First-principles data

Within HSE06@PBE, Y3AlO6 (space group Cm) (at 4 GPa) is found to have a computed band gap of 5.61 eV. tetragonal zirconium germanate (space group I-4m2, No. 119) (+4.5% biaxial strain in the (110) plane, other dimensions held) was studied in HSEsol, where its computed band gap equals 4.11 eV. PdPt3SiGe3 (space group Pm) (-0.8% biaxial strain in the (010) plane) was studied in DFT (PBEsol), where its computed band gap equals 0.00 eV. Within PBE+D4, hexagonal Ga2SeS (space group P-6m2, No. 187) (P-6m2 order with 33% unlike pairs) is found to have a computed band gap of 0.99 eV. GaAlNP (space group Pmm2) (+0.75% uniaxial strain along [100]) was studied in DFT (PBE), where its computed band gap equals 0.00 eV. tetragonal Ti4CN3 (space group P4/mmm, No. 123) (-1% uniaxial strain along [001]) was studied in DFT (PBE), where its computed band gap equals 0.00 eV. MnAl2O4 spinel (space group Fd-3m) (-2.4% biaxial strain in the (001) plane, other dimensions held) was studied in r2SCAN meta-GGA, where its computed band gap equals 3.37 eV. Within HSE06 hybrid DFT, rhombohedral Ge2BiSbTe5 (space group R3m, No. 160) (remark: doubtful: the step to a band edge, which was taken from another method's bands, may not hold here) is found to have a computed band gap of 0.38 eV. tetragonal AlHf2VO8 (space group I-4, No. 82) (+2.4% biaxial strain in the (001) plane) was studied in DFT (PBE), where its computed band gap equals 1.65 eV. TaCrMo2N4 (space group P-6m2) (-1.5% uniaxial strain along [11-20]) was studied in DFT-LDA, where its computed band gap equals 0.00 eV. SnGe3S4 (space group Pm) was studied in HSE06@PBE, where its computed band gap equals 1.51 eV. Experiment gives Ge0.75Sn0.25S (Pnma) a band gap of 1.4 eV (nanostructure, diffuse reflectance). Within DFT (PBEsol), hexagonal AlCo (space group P-6m2, No. 187) is found to have a computed band gap of 0.00 eV. As measured, AlCo (Pm-3m) has a band gap of 0 eV (metallic, no gap). Within DFT (PBE), trigonal InGaAlAs3 (space group P3m1, No. 156) (remark: doubtful: the gap is so narrow that the bands may be crossed or inverted) is found to have a computed band gap of 0.06 eV. Within r²SCAN+D3(BJ), monoclinic indium(III) iodide (space group P2_1/c, No. 14) (+3% biaxial strain in the (001) plane, other dimensions held) is found to have a computed band gap of 2.64 eV. As measured, InI3 (P21/c) has an optical gap of 2.71 eV (from a Tauc plot for indirect transitions, at an unstated temperature, by diffuse reflectance, on a powder). Within AM05, trigonal Pb3S2Se (space group P-3m1, No. 164) (-3% biaxial strain in the (0001) plane) is found to have a computed band gap of 0.00 eV. Within rev-vdW-DF2, rhombohedral NbZrCN (space group R3m, No. 160) is found to have a computed band gap of 0.00 eV.